Calculated properties

InCrO3 [Pna21], ε_biax = +2.4% in the (100) plane; GGA-PBE; hole effective mass mh* harmonically averaged over directions 2.564 m0; largest local spin magnetic moment μ_spin 2.828 μ_B; strain-induced change in total energy 10.86 meV/atom; average of the two in-plane principal stresses (tension taken as positive) 6.801 GPa; vs lab value: InCrO3 (Pnma): ordered moment = 2.5 μB (for Cr, at 1.5 K, by neutron diffraction, on a polycrystal)
ordered Sn0.25Ge0.25Si0.5O2 [Imm2]; GGA-PBEsol; hole effective mass mh* harmonically averaged over directions 1.318 m0